{"compound": "LuMn6Se8", "space_group": "Fm-3m", "system": "-1% uniaxial strain along [111]", "method": "hybrid DFT (HSE06)", "remark": "not the ground state", "net moment [μB/atom]": 1.93}
{"compound": "L10 NiFe", "space_group": "P4/mmm", "method": "DFT (PBEsol)", "net moment [μB/atom]": 1.58, "measured": "Fe0.5Ni0.5 (alloy, Fm-3m): saturation moment per atom 1.69 μB (experimental value quoted from Swartzendruber et al.)"}
{"compound": "CrNiGe", "space_group": "P6_3/mmc", "method": "DFT-LDA", "remark": "not the ground state", "net moment [μB/atom]": 0.57}
{"compound": "FeIr2Ga", "space_group": "Fm-3m", "system": "6 GPa", "method": "BLYP", "net moment [μB/atom]": 1.06}
{"compound": "Rb2MoF6", "space_group": "P-3m1", "system": "lattice fixed to that of Cs2MoF6", "method": "DFT (PBEsol)", "net moment [μB/atom]": 0.22}
{"compound": "Pt2RhCo4Ni", "space_group": "P4/mmm", "method": "hybrid DFT (HSE06)", "net moment [μB/atom]": 1.40}
{"compound": "NiC2N2SeS", "space_group": "Cm", "system": "parallel spins", "method": "rev-vdW-DF2", "net moment [μB/atom]": 0.29}
{"compound": "pyrochlore gadolinium stannate", "system": "[110]–[001] shear strain: +1.8%", "method": "hybrid DFT (HSE06)", "net moment [μB/atom]": 1.27}
{"compound": "NbCo4Ga3", "space_group": "I4/mmm", "method": "rSCAN", "net moment [μB/atom]": 0.33}
{"compound": "VPt2S6", "space_group": "R-3", "system": "FM ordering", "method": "hybrid DFT (HSE06)", "remark": "doubtful: the run may have ended in a false, metastable or unconverged electronic or spin state", "net moment [μB/atom]": 0.17}
{"compound": "SrCa3V2O8", "space_group": "Amm2", "method": "hybrid DFT (HSE06)", "net moment [μB/atom]": 0.14}
{"compound": "Cu2MnSn", "space_group": "Fm-3m", "system": "spins parallel", "method": "DFT (r2SCAN)", "net moment [μB/atom]": 1.03, "measured": "Cu2MnSn (L2_1, Fm-3m): saturation moment per atom 1.03 μB"}